First-principles data

Task: estimate the RPBE result for SnGe in P63mc (remark: doubtful).
Answer: density of states N(E) averaged over approximately E_F ± 0.2 eV 0.034 states/eV per atom

Q: What does DFT-PBE give for LaSbTe in P4/nmm, #129 (+0.8% biaxial strain in the (110) plane) (remark: doubtful)?
A: The density of states N(E) averaged over approximately E_F ± 0.2 eV is 0.219 states/eV per atom.

Q: What does DFT-PBE give for Ta2TiVC4 in C2/m, #12 (-1.2% uniaxial strain along [010])?
A: The density of states N(E) averaged over approximately E_F ± 0.2 eV is 0.418 states/eV per atom, the strain energy E_s is 2.325 meV atom⁻¹ and the uniaxial normal stress (compression negative) is -6.125 GPa.

Task: estimate the DFT-PBEsol result for WCrN in P4/nmm, #129.
Answer: density of states N(E) averaged over approximately E_F ± 0.2 eV 0.516 states/eV per atom

Q: What does revPBE give for L12 PtNi3 in Pm-3m, #221?
A: The density of states N(E) averaged over approximately E_F ± 0.2 eV is 1.638 states/eV per atom, the spin polarization near E_F is -73.66 % and the maximum local spin moment is 0.771 μ_B.

Q: What does rSCAN give for tetragonal WSi2 in I4/mmm (-1.5% biaxial strain in the (100) plane)?
A: The density of states N(E) averaged over approximately E_F ± 0.2 eV is 0.073 states/eV per atom, the strain energy E_s is 10.86 meV atom⁻¹ and the mean in-plane stress (negative in compression) is -8.820 GPa.

Task: estimate the DFT (r2SCAN) result for HfSnSe4 in P4/mmm (at 2 GPa).
Answer: density of states N(E) averaged over approximately E_F ± 0.2 eV 0.535 states/eV per atom

Task: estimate the r2SCAN+rVV10 result for D022 titanium trialuminide in I4/mmm, #139.
Answer: density of states N(E) averaged over approximately E_F ± 0.2 eV 0.399 states/eV per atom and mean magnitude of the group velocity on the Fermi surface 5.043 10⁵ m/s

Task: estimate the DFT-PBE result for BaPbTi2S6 in P4/mmm, #123.
Answer: density of states N(E) averaged over approximately E_F ± 0.2 eV 0.268 states/eV per atom

Task: estimate the DFT-PBE result for ZnIn in Pmma, #51 (on the lattice of MgZn).
Answer: density of states N(E) averaged over approximately E_F ± 0.2 eV 0.370 states/eV per atom

Task: estimate the PW91 result for InGaNAs in P3m1, #156 (+2.4% uniaxial strain along [11-20]).
Answer: density of states N(E) averaged over approximately E_F ± 0.2 eV 0.118 states/eV per atom

Q: What does DFT-PBEsol give for CSi3 in P3m1, #156 (-2.4% uniaxial strain along [0001])?
A: The density of states N(E) averaged over approximately E_F ± 0.2 eV is 0.233 states/eV per atom, the mean magnitude of the group velocity on the Fermi surface is 5.195 10⁵ m/s and the uniaxial normal stress (compression negative) is -5.658 GPa.

Q: What does DFT (LDA) give for Fe4CoPt3 in I4/mmm (+1.2% biaxial strain in the (001) plane)?
A: The density of states N(E) averaged over approximately E_F ± 0.2 eV is 0.920 states/eV per atom, the spin polarization near E_F is -49.26 % and the maximum local spin moment is 2.770 μ_B.

Q: What does DFT-PBE give for an isolated sheet of ZrSnSe4 (-1.2% uniaxial strain in its plane, at right angles to a shortest lattice vector)?
A: The density of states N(E) averaged over approximately E_F ± 0.2 eV is 0.208 states/eV per atom, the strain energy E_s is 0.634 meV atom⁻¹ and the in-plane uniaxial stress (+ tensile, − compressive) is -0.451 N/m.

Task: estimate the DFT (r2SCAN) result for SnSi3 in R-3m, #166.
Answer: density of states N(E) averaged over approximately E_F ± 0.2 eV 0.482 states/eV per atom and mean magnitude of the group velocity on the Fermi surface 8.442 10⁵ m/s

Q: What does DFT-PBEsol give for ScN in Fm-3m (on the lattice of TiN)?
A: The density of states N(E) averaged over approximately E_F ± 0.2 eV is 0.048 states/eV per atom.

Q: What does DFT-PBE give for Hf2VCN2 in P3m1, #156 (on the lattice of Hf2ZrCN2)?
A: The density of states N(E) averaged over approximately E_F ± 0.2 eV is 0.454 states/eV per atom, the direction-averaged Drude plasma frequency is 3.614 eV, the intraband plasma energy for polarisation parallel to the basal plane is 4.290 eV, the c-axis Drude plasma frequency is 1.545 eV, the bulk resistivity × MFP, directional mean is 14.73 10⁻¹⁶ Ω m² and the ρ_0λ within the basal plane is 10.63 10⁻¹⁶ Ω m².

Task: estimate the DFT (r2SCAN) result for LiNiGa2 in Fm-3m, #225.
Answer: density of states N(E) averaged over approximately E_F ± 0.2 eV 0.228 states/eV per atom and mean magnitude of the group velocity on the Fermi surface 10.39 10⁵ m/s

Q: What does optB88-vdW give for ScGaAl2P4 in P4/mmm, #123?
A: The density of states N(E) averaged over approximately E_F ± 0.2 eV is 0.290 states/eV per atom.

Task: estimate the rev-vdW-DF2 result for CoNiGeSi in P2_1, #4 (+2% biaxial strain in the (001) plane, other dimensions held).
Answer: density of states N(E) averaged over approximately E_F ± 0.2 eV 0.522 states/eV per atom

Q: What does DFT-PBE give for NbTi2Si6 in C222 (+1.5% uniaxial strain along [010], other dimensions held)?
A: The density of states N(E) averaged over approximately E_F ± 0.2 eV is 0.315 states/eV per atom, the strain energy E_s is 3.089 meV atom⁻¹ and the uniaxial normal stress (compression negative) is 4.793 GPa.

Q: What does DFT-PBE give for Sr2PdZnSi6 in Cm (at 5 GPa)?
A: The density of states N(E) averaged over approximately E_F ± 0.2 eV is 0.230 states/eV per atom.

Q: What does DFT (LDA) give for Ti2Ga2SnGe in P4mm, #99 (-1% uniaxial strain along [110])?
A: The density of states N(E) averaged over approximately E_F ± 0.2 eV is 0.634 states/eV per atom.

Q: What does DFT-PBE give for TiPdSi4 in R-3m, #166?
A: The density of states N(E) averaged over approximately E_F ± 0.2 eV is 0.307 states/eV per atom.

Task: estimate the rSCAN result for an isolated sheet of MoReS2Se2.
Answer: density of states N(E) averaged over approximately E_F ± 0.2 eV 0.453 states/eV per atom

When Ni (Fm-3m) is measured, the ordered moment is 0.6 μB (fcc, for Ni, 0 K, neutron diffraction) and the plasma energy is 4.88 eV (Drude fit by eye to infrared optical constants). When Ni (Fm-3m) is measured, the product of resistivity and mean free path is 18.3 10⁻¹⁶ Ω m² (film, 295 K, by Fuchs' model, Fuchs-Sondheimer fit of resistivity against thickness).
Q: What does DFT-PBE give for Ni (nickel)?
A: The density of states N(E) averaged over approximately E_F ± 0.2 eV is 1.658 states/eV per atom, the mean magnitude of the group velocity on the Fermi surface is 2.870 10⁵ m/s, the spin polarization near E_F is -79.17 %, the maximum local spin moment is 0.721 μ_B, the direction-averaged Drude plasma frequency is 7.079 eV and the bulk resistivity × MFP, directional mean is 4.161 10⁻¹⁶ Ω m².

Task: estimate the DFT-PBEsol result for TaTiSi2 in Pmmm, #47.
Answer: density of states N(E) averaged over approximately E_F ± 0.2 eV 0.558 states/eV per atom and mean magnitude of the group velocity on the Fermi surface 4.952 10⁵ m/s

Task: estimate the DFT-PBEsol result for Li2FeTe2 in P-4m2, #115 (remark: not the ground state).
Answer: density of states N(E) averaged over approximately E_F ± 0.2 eV 0.891 states/eV per atom, spin polarization near E_F -85.08 % and maximum local spin moment 3.222 μ_B

Q: What does rSCAN give for Ir7Pt in Cmmm, #65 (+2.4% biaxial strain in the (010) plane, other dimensions held)?
A: The density of states N(E) averaged over approximately E_F ± 0.2 eV is 1.086 states/eV per atom.

As measured, Au (Fm-3m) has a shear modulus of 27.9 GPa (polycrystal, cast block, average over directions, torsion), a Young's modulus of 78 GPa (fcc), a C11 of 186 GPa (single crystal, 298 K, adiabatic) and a C12 of 163.1 GPa (single crystal, 300 K, adiabatic).
Q: What does DFT (LDA) give for Au (gold)?
A: The density of states N(E) averaged over approximately E_F ± 0.2 eV is 0.269 states/eV per atom, the mean magnitude of the group velocity on the Fermi surface is 14.01 10⁵ m/s, the shear modulus (VRH average) is 26.85 GPa, the E_VRH is 76.70 GPa, the C11 is 193.3 GPa and the C12 is 170.8 GPa.

Task: estimate the DFT (r2SCAN) result for Mn2SSe in P-6m2, #187 (at 15 GPa) (remark: doubtful: the result may owe much to the strain of another method's geometry).
Answer: density of states N(E) averaged over approximately E_F ± 0.2 eV 0.093 states/eV per atom and maximum local spin moment 3.165 μ_B

Q: What does SCAN give for WC-type niobium(III) nitride (+1.5% biaxial strain in the (0001) plane)?
A: The density of states N(E) averaged over approximately E_F ± 0.2 eV is 0.098 states/eV per atom, the strain energy E_s is 11.13 meV atom⁻¹ and the mean in-plane stress (negative in compression) is 10.90 GPa.